Computed values

Task: estimate the r2SCAN meta-GGA result for monoclinic RuLu<sub>2</sub>O<sub>5</sub> (space group P2<sub>1</sub>/c).
Answer: theoretical smallest direct band-gap energy E<sub>g</sub>,dir 0.75 eV

Task: estimate the r2SCAN+rVV10 result for tetragonal Be<sub>2</sub>OCN<sub>2</sub> (space group P-4m2).
Answer: theoretical smallest direct band-gap energy E<sub>g</sub>,dir 4.26 eV

Q: What does HSE06 hybrid DFT give for rhombohedral Hg<sub>9</sub>As<sub>4</sub>O<sub>16</sub> (space group R3c)?
A: The theoretical smallest direct band-gap energy E<sub>g</sub>,dir is 3.06 eV.

Q: What does HSE06 hybrid DFT give for orthorhombic CrSeAt (space group Pmmn)?
A: The theoretical smallest direct band-gap energy E<sub>g</sub>,dir is 0.75 eV.

Q: What does HSE06 hybrid DFT give for orthorhombic tellurium dioxide (TeO<sub>2</sub>) (space group Pnma)?
A: The theoretical smallest direct band-gap energy E<sub>g</sub>,dir is 4.38 eV.
In the lab, TeO2 (alpha-TeO2 (paratellurite), P41212) shows a smallest direct gap of 3.79 eV (powder, diffuse reflectance spectroscopy).

Task: estimate the HSE06 hybrid DFT result for cubic AuCu<sub>3</sub>Te<sub>2</sub> (space group I4<sub>1</sub>32).
Answer: theoretical smallest direct band-gap energy E<sub>g</sub>,dir 0.37 eV

Task: estimate the HSE06 hybrid DFT result for Ra2ThO4 (space group Pbam).
Answer: theoretical smallest direct band-gap energy E<sub>g</sub>,dir 4.33 eV, mass per unit volume 8.72 g cm⁻³ and signed distance to the hull of all other phases (positive above) -3 meV/atom

Task: estimate the HSE06 hybrid DFT result for CaPtH6 (space group F-43m).
Answer: theoretical smallest direct band-gap energy E<sub>g</sub>,dir 4.90 eV

Task: estimate the HSE06 hybrid DFT result for orthorhombic BeCd<sub>3</sub>Te<sub>4</sub> (space group Cmc2<sub>1</sub>).
Answer: theoretical smallest direct band-gap energy E<sub>g</sub>,dir 1.98 eV, mass per unit volume 5.64 g cm⁻³ and signed distance to the hull of all other phases (positive above) 43 meV/atom

Task: estimate the r2SCAN+U result for Ti2O3 (space group Pbcn).
Answer: theoretical smallest direct band-gap energy E<sub>g</sub>,dir 1.27 eV

Q: What does HSE06 hybrid DFT give for tetragonal CdNa<sub>2</sub>SiO<sub>4</sub> (space group I-42m)?
A: The theoretical smallest direct band-gap energy E<sub>g</sub>,dir is 4.50 eV.

Q: What does HSE06 hybrid DFT give for orthorhombic Re<sub>2</sub>LaKO<sub>6</sub> (space group Pmn2<sub>1</sub>)?
A: The theoretical smallest direct band-gap energy E<sub>g</sub>,dir is 2.65 eV, the mass per unit volume is 8.66 g cm⁻³ and the signed distance to the hull of all other phases (positive above) is 126 meV/atom.